Calculated properties

MACE-MPA-0+D3(BJ) (machine-learned potential) gives orthorhombic SnCd2MgO4 [Amm2, no. 38] (remark: doubtful: it relaxed to a cell whose proportions differ from the given one's by over 8%; without LO-TO splitting) a highest optical phonon frequency at Γ of 594 cm⁻¹.
PET-MAD-S 1.6 (machine-learned potential) gives V2F [Fmmm] (remark: without LO-TO splitting) a highest optical phonon frequency at Γ of 545 cm⁻¹.
PET-OMat-S+D3(BJ) (machine-learned potential) predicts that monoclinic ZrHf2S6 [C2/m, no. 12] (-4.5% biaxial strain in the (001) plane, other dimensions held) (remark: without LO-TO splitting) has a highest optical phonon frequency at Γ of 358 cm⁻¹.
GGA-PBEsol gives orthorhombic SnSi3C4 [Amm2, no. 38] (+0.8% uniaxial strain along [100]) (remark: without LO-TO splitting) a highest optical phonon frequency at Γ of 832 cm⁻¹.
GGA-PBE gives tetragonal Cu2LaBaO6 [P4/mmm, no. 123] (remark: without LO-TO splitting) a highest optical phonon frequency at Γ of 502 cm⁻¹.
GGA-PBE predicts that orthorhombic SnHfO4 [Cmmm, no. 65] (+1.6% biaxial strain in the (100) plane, other dimensions held) (remark: without LO-TO splitting) has a highest optical phonon frequency at Γ of 705 cm⁻¹.
Measurements on unstrained MoP (P-6m2) find a highest zone-centre phonon of 409 cm⁻¹ (single crystal, Raman at room temperature). GGA-PBE predicts that WC-type molybdenum phosphide (-2% uniaxial strain along [11-20]) (remark: without LO-TO splitting) has a highest optical phonon frequency at Γ of 403 cm⁻¹.
Experiment gives unstrained AlAs (zinc blende, F-43m) a highest zone-centre phonon of 363 cm⁻¹ (Raman). WC predicts that zinc-blende AlAs [F-43m] (-1% biaxial strain in the (001) plane) (remark: without LO-TO splitting) has a highest optical phonon frequency at Γ of 360 cm⁻¹.
GGA-PBE gives cubic cobalt monogermanide (remark: without LO-TO splitting) a highest optical phonon frequency at Γ of 287 cm⁻¹.
PET-OMAD-S (machine-learned potential) gives rhombohedral HgCdSTe [R3m, no. 160] (+3% biaxial strain in the (0001) plane, other dimensions held) (remark: without LO-TO splitting) a highest optical phonon frequency at Γ of 241 cm⁻¹.
MACE-MPA-0 (machine-learned potential) predicts that orthorhombic AuAsS [Pnma, no. 62] (remark: doubtful: it relaxed to a cell whose proportions differ from the given one's by over 8%; without LO-TO splitting) has a highest optical phonon frequency at Γ of 317 cm⁻¹.
GGA-PBE gives tetragonal Ga2AlAs2Bi [I-4m2, no. 119] (remark: without LO-TO splitting) a highest optical phonon frequency at Γ of 332 cm⁻¹.
rev-vdW-DF2 gives cubic TlBiRbCsCl6 [F-43m, no. 216] (remark: without LO-TO splitting) a highest optical phonon frequency at Γ of 262 cm⁻¹.
r2SCAN meta-GGA gives a freestanding sheet of TiZrSe2Te2 (+0.75% biaxial strain in its plane) (remark: without LO-TO splitting) a highest optical phonon frequency at Γ of 274 cm⁻¹.
PET-OMAD-S (machine-learned potential) predicts that tetragonal KRbBrI [P4/mmm, no. 123] (remark: without LO-TO splitting) has a highest optical phonon frequency at Γ of 108 cm⁻¹.
PET-MAD-S 1.6+D3(BJ) (machine-learned potential) gives In3GaSe4 [P3m1] (remark: without LO-TO splitting) a highest optical phonon frequency at Γ of 262 cm⁻¹.
PBE+D3(BJ) gives trigonal TiS2 (titanium(IV) sulfide) [P-3m1, no. 164] (remark: without LO-TO splitting) a highest optical phonon frequency at Γ of 381 cm⁻¹.
GGA-PBEsol gives tetragonal Zr2ZnPbO6 [P4/mmm, no. 123] (remark: without LO-TO splitting) a highest optical phonon frequency at Γ of 841 cm⁻¹.
GGA-PBEsol predicts that hexagonal Cd2SeS [P63mc, no. 186] (remark: without LO-TO splitting) has a highest optical phonon frequency at Γ of 287 cm⁻¹.
GGA-PBE predicts that tetragonal Al2AsSb [P-4m2, no. 115] (remark: without LO-TO splitting) has a highest optical phonon frequency at Γ of 349 cm⁻¹.
GGA-PBE predicts that orthorhombic AlIn2N3 [Imm2, no. 44] (remark: without LO-TO splitting) has a highest optical phonon frequency at Γ of 658 cm⁻¹.
Experiment gives unstrained ZnGeN2 (Pna21) a highest zone-centre phonon of 785.9 cm⁻¹ (single crystal, polarized micro-Raman). PW91 predicts that rhombohedral ZnGeN2 (zinc germanium nitride) [R3m, no. 160] (+0.8% biaxial strain in the (0001) plane) (remark: without LO-TO splitting) has a highest optical phonon frequency at Γ of 725 cm⁻¹.
PET-OMat-S (machine-learned potential) predicts that trigonal B2NP [P3m1, no. 156] (+2% uniaxial strain along [0001]) (remark: without LO-TO splitting) has a highest optical phonon frequency at Γ of 888 cm⁻¹.
GGA-PBE gives hexagonal MgHgTe2 [P63mc, no. 186] (remark: without LO-TO splitting) a highest optical phonon frequency at Γ of 253 cm⁻¹.
As measured, AgInSe2 (I-42d) has a highest zone-centre phonon of 219 cm⁻¹ (single crystal, polarised far-infrared reflectivity at room temperature). GGA-PBEsol predicts that chalcopyrite silver indium diselenide (remark: without LO-TO splitting) has a highest optical phonon frequency at Γ of 203 cm⁻¹.
GFN1-xTB (tight binding) predicts that CuPt-ordered Ga2PAs [R3m, no. 160] (remark: without LO-TO splitting) has a highest optical phonon frequency at Γ of 303 cm⁻¹.
MACE-MPA-0 (machine-learned potential) predicts that cubic Ga4InAuSe8 [F-43m, no. 216] (remark: without LO-TO splitting) has a highest optical phonon frequency at Γ of 215 cm⁻¹.
As measured, unstrained AgCl (Fm-3m) has a highest zone-centre phonon of 119 cm⁻¹ (25 K, far-infrared reflection). MACE-MPA-0 (machine-learned potential) gives rock-salt silver(I) chloride (+1.6% biaxial strain in the (111) plane) (remark: without LO-TO splitting) a highest optical phonon frequency at Γ of 87 cm⁻¹.
GGA-PBE predicts that rhombohedral B2NAs [R3m, no. 160] (remark: without LO-TO splitting) has a highest optical phonon frequency at Γ of 951 cm⁻¹.
PET-OMAD-S (machine-learned potential) predicts that h-Al2Ti (-1% uniaxial strain along [010]) (remark: without LO-TO splitting) has a highest optical phonon frequency at Γ of 348 cm⁻¹.
GGA-PBE gives CaMn2PAs [P3m1] (remark: without LO-TO splitting) a highest optical phonon frequency at Γ of 340 cm⁻¹.
In experiments on MgO (rocksalt, Fm-3m) at ambient pressure, the highest zone-centre phonon is 396 cm⁻¹ (single crystal, 300 K, infrared spectroscopic ellipsometry). SevenNet-0 (machine-learned potential) gives h-magnesia (at 8 GPa) (remark: without LO-TO splitting) a highest optical phonon frequency at Γ of 554 cm⁻¹.